Calculated properties

In experiments on TiO2 (Pbcn), a = 4.531, b = 5.501, c = 4.906 Å (powder, on the paper's own axes). In experiments on unstrained TiO2 (α-PbO2 type, Pbcn), the density is 4350 kg/m³ (theoretical density from unit cell). When TiO2-II in Pbcn (+0.8% uniaxial strain along [001]) is calculated with PBE, the lattice parameter along the a axis is 4.568 angstrom, the cell length b is 5.564 angstrom, the cell parameter along the c axis is 4.970 angstrom, the volumetric mass density is 4.199 g/cm^3, the ⟨d_NN⟩ is 1.882 angstrom and the shortest Ti–neighbor distance in the first coordination shell is 1.882 angstrom.